Calculated properties

With PET-OMat-S (machine-learned potential), we obtain for Cu2HfS3 in P21/m an average volume per atom of 19.1 Å³/atom. With HSEsol, we obtain for NbNiPt in C2/c (+3% (001) biaxial strain) an average volume per atom of 14.5 Å³/atom. With B3LYP+SOC, we obtain for Ge7S5Se2 in R-3m an average volume per atom of 22.0 Å³/atom. Calculations on spinel magnesium indium oxide with M05 yield a computed VBM–CBM gap of 4.61 eV. With optB88-vdW, we obtain for B1 indium nitride (remark: without LO-TO splitting) a top zone-centre optical mode of 236 cm^-1. Experimentally, InN (F-43m) has a highest zone-centre phonon of 457 cm⁻¹ (film, Raman scattering). Calculations on Rb2Mg2AsSb in P4mm with optPBE-vdW (remark: without LO-TO splitting) yield a top zone-centre optical mode of 267 cm^-1. With DSH, we obtain for Ba2ZnH6 in P-3m1 a computed VBM–CBM gap of 3.25 eV. Calculations on PbSi5C4Ge2 in P3m1 with r2SCAN (remark: without LO-TO splitting) yield a top zone-centre optical mode of 836 cm^-1.